DFT results

## SnSi7 [P-43m], +0.5% uniaxial strain along [110]
GW (G0W0@PBE) results
calculated lowest direct band-gap energy E_dir: 0.620 eV

## B1 LiF
PBEsol0 results
calculated lowest direct band-gap energy E_dir: 12.10 eV
experiment: band gap = 14.2 eV

## cubic BaZrO3 [Pm-3m]
PBE results
calculated lowest direct band-gap energy E_dir: 3.393 eV
experiment: smallest direct gap = 4.89 eV (cubic perovskite, UV-visible transmittance)

## RuB4 [Pnnm]
PBE results
D(E) averaged from about 0.2 eV below to about 0.2 eV above EF: 0.241 states/eV per atom

## ordered TiTa0.5Nb0.5Co4 [R3m]
PBE results
volume per atom: 12 A^3/atom

## MnFeNi2 [Pmmm]
PBEsol results
volume per atom: 11 A^3/atom

## Cs2CuF6 [Fm-3m]
vdW-DF-cx results
calculated band gap Eg: 0.0 eV

## Li2CaSiO4 [I-42m], at 7.5 GPa
PBEsol results
volume per atom: 9 A^3/atom
experiment: Li2CaSiO4 (I-42m) at ambient pressure: volume = 10.33 Å³/atom (diffraction)